DFT results

CdSnO2 (space group P4mm, #99), cell parameters taken from CaSnO2 by PBE0@PBE (remark: doubtful: the step to a band edge, which was taken from another method's bands, may not hold here) → theoretical smallest valence-to-conduction band gap at the same k-point 1.984 eV
LaLuO3 (space group P3m1, #156) by AM05 → theoretical smallest valence-to-conduction band gap at the same k-point 4.332 eV [measured: LaLuO3 (perovskite, Pnma): optical gap 5.6 eV]
ZnSiO3 (space group Ibam, #72), uniaxial strain ε = +0.75% along [100] by PBEsol → theoretical smallest valence-to-conduction band gap at the same k-point 3.584 eV
Ba2ZrSnO6 (space group P4/mmm, #123), under biaxial strain of +2.4% in the (110) plane by HSE06@PBE → theoretical smallest valence-to-conduction band gap at the same k-point 5.047 eV [measured: unstrained BaZr0.5Sn0.5O3 (alloy, Pm-3m): band gap 4.2 eV (UV-vis diffuse reflectance at room temperature)]
Mg2CdZn3O6 (space group P3m1, #156) by HSE03 → theoretical smallest valence-to-conduction band gap at the same k-point 2.779 eV
Y2Al3BN6 (space group Cm, #8) by HSEsol → theoretical smallest valence-to-conduction band gap at the same k-point 3.409 eV
ordered RuSi0.25Ge0.75 (space group R3, #146) by HSE06 → theoretical smallest valence-to-conduction band gap at the same k-point 0.787 eV
geikielite (MgTiO3) (space group R-3) by PBE → theoretical smallest valence-to-conduction band gap at the same k-point 3.653 eV [measured: band gap 3.7 eV (298 K)]
wurtzite CdS (space group P63mc), +1.2% uniaxial strain along [0001] by HSE06@PBE → theoretical smallest valence-to-conduction band gap at the same k-point 2.092 eV [measured: unstrained CdS (P63mc): band gap 2.45 eV (298 K)]
rutile MgF2 (space group P4_2/mnm, #136) by PBEsol → theoretical smallest valence-to-conduction band gap at the same k-point 6.631 eV [measured: band gap 12.4 eV (reflectance)]
NaMgSb (space group P4/nmm), on the lattice of NaMgBi by HSE06 → theoretical smallest valence-to-conduction band gap at the same k-point 1.714 eV
hexagonal BN, shear strain of +3.38% between the [11-20] and [1-100] directions by GW (G0W0 from PBE) → theoretical smallest valence-to-conduction band gap at the same k-point 5.095 eV [measured: BN (hexagonal layered, P63/mmc): smallest direct gap 6.36 eV (film, 300 K, photocurrent excitation spectroscopy)]
calcite-type ZnCO3 by LDA → theoretical smallest valence-to-conduction band gap at the same k-point 4.649 eV
Li2CdSiTe4 (space group I-4, #82) by PBEsol → theoretical smallest valence-to-conduction band gap at the same k-point 1.687 eV
rutile GeO2 by GW (G0W0 from PBE) → theoretical smallest valence-to-conduction band gap at the same k-point 3.659 eV [measured: band gap 4.6 eV (rutile)]
Ba3In2O3Te3 (space group Imm2, #44) by LAK (remark: doubtful: the gap is so narrow that the bands may be crossed or inverted) → theoretical smallest valence-to-conduction band gap at the same k-point 0.080 eV